TaAg2LiSe4 (I-4, tetragonal), uniaxially strained by -4.5% along [100]
functional: HSE
theoretical minimum direct band gap: 2.468 eV
strain-induced change in total energy: 4.230 meV per atom
applied uniaxial stress (σ > 0 for tension): -1.063 GPa

C6H12Bi2O8 (P-1)
functional: HSE06+D3
theoretical minimum direct band gap: 3.231 eV

BiCaSe2Br (C2/m, monoclinic)
functional: HSE
theoretical minimum direct band gap: 2.562 eV

Ag2BrI, freestanding sheet
functional: HSEsol
theoretical minimum direct band gap: 2.772 eV

AgCuC4N6 (Amm2, orthorhombic), ε_biax = +2% in the (001) plane, all other strains zero
functional: r2SCAN0
theoretical minimum direct band gap: 4.755 eV

AlY3Te6 (R-3, rhombohedral)
functional: evGW@r2SCAN
theoretical minimum direct band gap: 2.168 eV

HfCdCu2Se4 (I-42m, tetragonal), uniaxially strained by -0.5% along [001]
functional: HSE
theoretical minimum direct band gap: 2.121 eV
strain-induced change in total energy: 0.088 meV per atom
applied uniaxial stress (σ > 0 for tension): -0.165 GPa

Zn3MgSeTe3 (Amm2, orthorhombic)
functional: HSE
theoretical minimum direct band gap: 1.627 eV

C20H12Cl2N4O4 (Cc, monoclinic)
functional: HSE06+D3(BJ)
remark: doubtful: the cell isn't fully relaxed
theoretical minimum direct band gap: 2.423 eV
direction-averaged hole mass mh (harmonic mean): 6.032 m_0

Ta2O5 (C2/m, monoclinic), uniaxially strained by -2.4% along [100]
functional: GGA-PBEsol
theoretical minimum direct band gap: 3.275 eV
measured: unstrained Ta2O5 (Amm2): band gap = 4.0 eV (powder, diffuse reflectance)

Mg2GeSiN4 (I-42m)
functional: r²SCAN
theoretical minimum direct band gap: 3.070 eV

InScS2 (R3m, rhombohedral), pressurized to 1 GPa
functional: vdW-DF2
theoretical minimum direct band gap: 1.588 eV

Cd3GeO4 (P1, triclinic)
functional: HSE
theoretical minimum direct band gap: 2.261 eV
median energy of optical transitions: 6.033 eV

15R-ZnS, +2.25% shear deformation between [1-100] and [11-20]
functional: WC
theoretical minimum direct band gap: 2.384 eV
measured: unstrained ZnS (zincblende, F-43m): band gap = 3.7 eV (300 K)

GaAgS2 (P3m1, trigonal), uniaxially strained by +3% along [11-20]
functional: HISS
theoretical minimum direct band gap: 2.175 eV
direction-averaged hole mass mh (harmonic mean): 0.571 m_0
measured: unstrained GaAgS2 (I-42d): band gap = 2.7 eV (300 K, thermal gap)

MgAg2GeS4 (I-42m, tetragonal)
functional: PBEsol+D3
theoretical minimum direct band gap: 1.293 eV